Simulation summary

compound & space group & case & functional & remark & result & observed \\
\hline
CoCl3 & C2/m & - & DFT (LDA) & - & CBM effective mass 1.85 mₑ & - \\
HfTiSe3Te & Pm & sheet, 2 layers & rVV10 & - & average DOS within approximately ±0.2 eV of the Fermi level 0.272 states/eV per atom & - \\
BaRh2GaAs & I4mm & - & DFT (PBEsol) & without LO-TO splitting & highest optical phonon frequency at Γ 265 cm-1 & - \\
Cd2SSe & P-4m2 & - & hybrid DFT (HSE06) & - & unit-cell edge length a 4.255 angstrom; length of lattice vector c 12.01 angstrom & - \\
CuIn$_{2}$AsS$_{2}$ & I$\bar{4}$m2, no. 119 & Se incorporated on the S sublattice, 1/10 substitution & DFT (r2SCAN) & - & substitution energy 0.14 eV & - \\
Sc6As2Te3Se & P-1 & - & DFT (r2SCAN) & - & average DOS within approximately ±0.4 eV of the Fermi level 0.509 states/eV per atom & - \\
Zn6SeTe5 & Pmm2 & - & vdW-DF-cx & - & calculated max. energy gap near E$_{F}$ 1.169 eV; calculated energy separation between the highest filled and lowest empty states 1.169 eV & - \\
Rh2TbB2C(100) surface & I4/mmm, No. 139 & 3.8 Å thick layer & DFT (PBEsol) & - & average DOS within approximately ±0.2 eV of the Fermi level 1.533 states/eV per atom; spin polarization near E$_{F}$ -74.12 %; largest atomic spin magnetic moment 5.773 Bohr magnetons & - \\
NbMo2Al8 & C2/m & - & SevenNet-0 (machine-learned potential) & - & compression modulus 150 GPa & - \\
elemental iron (Fe) & P6/mmm, no. 191 & (10$\bar{1}$0) face, 4.5 Å thick layer & PBEsol+SOC & - & calculated energy band gap 0.00 eV & bulk Fe (Im-3m): band gap 0 eV (a metal, no gap) \\
SrIrRhO$_{6}$ (strontium iridium rhodium oxide) & P312, no. 149 & - & r2SCAN-L & - & volume per atom 14.0 Å3/atom & - \\
SrRh$_{2}$Sn$_{2}$ intermetallic & I4/mmm, no. 139 & (101) face, 4.1 Å thick layer & r2SCAN+SOC & - & electron work function 4.50 eV & - \\